First-principles data

formula, symmetry, case, measured, theory, result
monoclinic LiH₄GaO₄, P2/m, -, -, PBE+D3(BJ), lattice constant a 4.563 Å; lattice constant b 3.138 Å; lattice constant c 5.322 Å; density 3.153 g/cm³; mean distance to the nearest neighbour 1.186 Å; β of the conventional cell 90.84 °
AuSi2N3, Cmc21, -1.2% biaxial strain in the (100) plane, -, r2SCAN, lattice constant a 9.612 Å; lattice constant b 5.513 Å; lattice constant c 4.947 Å; density 7.479 g/cm³; mean distance to the nearest neighbour 1.807 Å; shortest distance from Si to its first shell of neighbours 1.740 Å
triclinic Cd₃Br₄Cl₂, P1̄, "biaxial ε∥ = -3.6%, (100) plane", -, r²SCAN+D3(BJ), lattice constant a 6.757 Å; lattice constant b 6.573 Å; lattice constant c 6.579 Å; density 5.060 g/cm³; mean distance to the nearest neighbour 2.685 Å; shortest distance from Br to its first shell of neighbours 2.746 Å
SiO2, P6422, +3% uniaxial strain along [1-100], "unstrained SiO2 (β-quartz, P6222): a = 5.02, c = 5.48 Å, density = 2.533 g/cm³", r2SCAN, lattice constant a 5.172 Å; lattice constant c 5.454 Å; density 2.409 g/cm³; mean distance to the nearest neighbour 1.612 Å; shortest distance from O to its first shell of neighbours 1.608 Å; longest distance from O to its first shell of neighbours 1.615 Å
orthorhombic Lu₂CoSn₄, Cmcm, -, -, PBE, lattice constant a 4.365 Å; lattice constant b 34.02 Å; lattice constant c 4.343 Å
monoclinic Cr₃Ni₃B₂, P2₁, -, -, PBE, lattice constant a 4.438 Å; lattice constant b 5.476 Å; lattice constant c 6.520 Å; β of the conventional cell 90.90 °
InCu7O4, R-3m, at 4 GPa, -, PBE, lattice constant a 6.209 Å; lattice constant c 14.82 Å; density 6.280 g/cm³; mean distance to the nearest neighbour 1.901 Å; shortest distance from Cu to its first shell of neighbours 1.796 Å; longest distance from Cu to its first shell of neighbours 1.896 Å
orthorhombic ZrNb₂TiSi₄, Pmm2, -, -, PBEsol, lattice constant a 3.634 Å; lattice constant b 7.531 Å; lattice constant c 4.572 Å; density 5.804 g/cm³; mean distance to the nearest neighbour 2.595 Å
SrYGaO4, I4mm, at 12 GPa, -, PBE, lattice constant a 3.735 Å; lattice constant c 12.04 Å; density 6.134 g/cm³; mean distance to the nearest neighbour 2.036 Å; shortest distance from O to its first shell of neighbours 1.878 Å; longest distance from O to its first shell of neighbours 2.281 Å
tetragonal Sn₂CGe, P4̄m2, under 6 GPa, -, PBEsol, lattice constant a 3.821 Å; lattice constant c 5.556 Å; density 6.594 g/cm³; mean distance to the nearest neighbour 2.299 Å; shortest distance from Ge to its first shell of neighbours 2.513 Å; longest distance from Ge to its first shell of neighbours 2.513 Å
rhombohedral Mg₂TiGeO₆, R3, -, -, PBE, lattice constant a 5.067 Å; lattice constant c 13.93 Å; density 4.262 g/cm³; mean distance to the nearest neighbour 1.923 Å
1T-PdTe₂, -, under 4 GPa, "PdTe2 (Cd(OH)2 type, P-3m1) at ambient pressure: a = 4.037, c = 5.126 Å (293 K, X-ray powder diffraction); PdTe2 (CdI2 type, P-3m1) at ambient pressure: density = 8.29 g/cm³ (polycrystal)", r2SCAN, lattice constant a 4.018 Å; lattice constant c 5.048 Å; density 8.506 g/cm³; mean distance to the nearest neighbour 2.697 Å; shortest distance from Pd to its first shell of neighbours 2.697 Å; longest distance from Pd to its first shell of neighbours 2.697 Å
ScTaO4, P21/c, -1.2% biaxial strain in the (001) plane, -, PBE, lattice constant a 7.362 Å; lattice constant b 5.131 Å; lattice constant c 7.641 Å; density 6.769 g/cm³; mean distance to the nearest neighbour 1.957 Å; shortest distance from Sc to its first shell of neighbours 2.046 Å
La2YAl3O9, Cmmm, -1.6% biaxial strain in the (001) plane, -, PBE, lattice constant a 5.270 Å; lattice constant b 15.79 Å; lattice constant c 3.830 Å; density 6.165 g/cm³; mean distance to the nearest neighbour 2.017 Å; shortest distance from Al to its first shell of neighbours 1.854 Å
orthorhombic W₂MoO₉, Cmmm, "biaxial ε∥ = +2%, (010) plane", -, PBEsol, lattice constant a 7.541 Å; lattice constant b 12.69 Å; lattice constant c 3.872 Å; density 5.444 g/cm³; mean distance to the nearest neighbour 1.913 Å; shortest distance from W to its first shell of neighbours 1.900 Å
monoclinic NaLiAs₂Se₄, Cm, -, -, PBEsol, lattice constant a 5.587 Å; lattice constant b 5.482 Å; lattice constant c 11.70 Å; density 4.603 g/cm³; mean distance to the nearest neighbour 2.471 Å; β of the conventional cell 93.83 °
trigonal Cd₂HgZnTe₄, P3m1, "P3m1 ordered phase, 40% dissimilar pairs", -, r2SCAN, lattice constant a 4.550 Å; lattice constant c 15.02 Å; density 6.173 g/cm³; mean distance to the nearest neighbour 2.770 Å
hexagonal V₇Os₆C₈, P6/m, -, -, PBE, lattice constant a 9.329 Å; lattice constant c 2.863 Å
BaMoS4, I41/a, -, -, r2SCAN, lattice constant a 6.485 Å; lattice constant c 16.33 Å; density 3.496 g/cm³; mean distance to the nearest neighbour 2.364 Å; shortest distance from Ba to its first shell of neighbours 3.246 Å; longest distance from Ba to its first shell of neighbours 3.324 Å
orthorhombic FeCo₃, Pmm2, -, -, PBE, lattice constant a 2.515 Å; lattice constant b 4.101 Å; lattice constant c 4.294 Å; density 8.726 g/cm³; mean distance to the nearest neighbour 2.480 Å; shortest distance from Co to another atom 2.473 Å
orthorhombic Zr₃TiO₈, C222, -, -, PBEsol, lattice constant a 5.568 Å; lattice constant b 10.43 Å; lattice constant c 5.577 Å; density 4.610 g/cm³; mean distance to the nearest neighbour 2.008 Å; shortest distance from Ti to its first shell of neighbours 1.956 Å
LaCu2, P6/mmm, at 6 GPa, "LaCu2 (P6/mmm) at ambient pressure: a = 4.346, c = 3.807 Å (diffraction)", PBEsol, lattice constant a 4.215 Å; lattice constant c 3.578 Å; density 8.024 g/cm³; mean distance to the nearest neighbour 2.629 Å; shortest distance from Cu to its first shell of neighbours 2.433 Å; longest distance from Cu to its first shell of neighbours 2.433 Å
orthorhombic KBiRu₂O₆, Imm2, -, -, r2SCAN, lattice constant a 5.572 Å; lattice constant b 7.729 Å; lattice constant c 5.633 Å; density 7.479 g/cm³; mean distance to the nearest neighbour 2.072 Å; shortest distance from K to its first shell of neighbours 2.485 Å
SnGeS2, -, "sheet, -1.5% uniaxial strain in its plane, at right angles to a shortest lattice vector", -, rev-vdW-DF2, lattice constant a 3.888 Å; lattice constant b 4.248 Å; mean distance to the nearest neighbour 2.499 Å; height between the outermost atoms 8.291 Å; shortest distance from Sn to its first shell of neighbours 2.615 Å; longest distance from Sn to its first shell of neighbours 2.684 Å
orthorhombic Al₃P₂As, Imm2, under uniaxial strain of -2.25% in the [001] direction, -, PBEsol, lattice constant a 3.948 Å; lattice constant b 11.84 Å; lattice constant c 5.413 Å; density 2.858 g/cm³; mean distance to the nearest neighbour 2.376 Å; shortest distance from P to its first shell of neighbours 2.364 Å
La2PdNiGa4, Amm2, +0.5% uniaxial strain along [010], -, PBEsol, lattice constant a 4.215 Å; lattice constant b 4.253 Å; lattice constant c 17.84 Å; density 7.495 g/cm³; mean distance to the nearest neighbour 2.630 Å; shortest distance from La to its first shell of neighbours 3.203 Å
GaB5N4P2, Amm2, at 0.5 GPa, -, PBE+D3(BJ), lattice constant a 6.625 Å; lattice constant b 2.823 Å; lattice constant c 15.15 Å; density 2.834 g/cm³; mean distance to the nearest neighbour 1.560 Å; shortest distance from N to its first shell of neighbours 1.385 Å
orthorhombic WO₃, Pbcm, -, WO3 (P21/c): density = 7.29 g/cm³ (298 K), PBEsol, lattice constant a 3.891 Å; lattice constant b 7.664 Å; lattice constant c 7.468 Å; density 6.915 g/cm³
In2GaAlSb4, P-4m2, -, -, r2SCAN, lattice constant a 4.492 Å; lattice constant c 12.72 Å; density 5.261 g/cm³; mean distance to the nearest neighbour 2.722 Å
alpha-CdSO₄, -, -, "a = 6.558, b = 4.698, c = 4.719 Å (diffraction, on the paper's own axes), density = 4.69 g/cm³ (orthorhombic, 298 K)", PBEsol, lattice constant a 6.543 Å; lattice constant b 4.726 Å; lattice constant c 4.759 Å; density 4.705 g/cm³; mean distance to the nearest neighbour 1.611 Å
WMo2, P-3m1, -1.2% uniaxial strain along [0001], -, PBEsol, lattice constant a 4.455 Å; lattice constant c 2.687 Å; density 13.51 g/cm³; mean distance to the nearest neighbour 2.687 Å; shortest distance from W to its first shell of neighbours 2.687 Å; longest distance from W to its first shell of neighbours 2.726 Å
B2 ZrRu, -, -, a = 3.25 Å (diffraction), r2SCAN, lattice constant a 3.261 Å; density 9.208 g/cm³; mean distance to the nearest neighbour 2.824 Å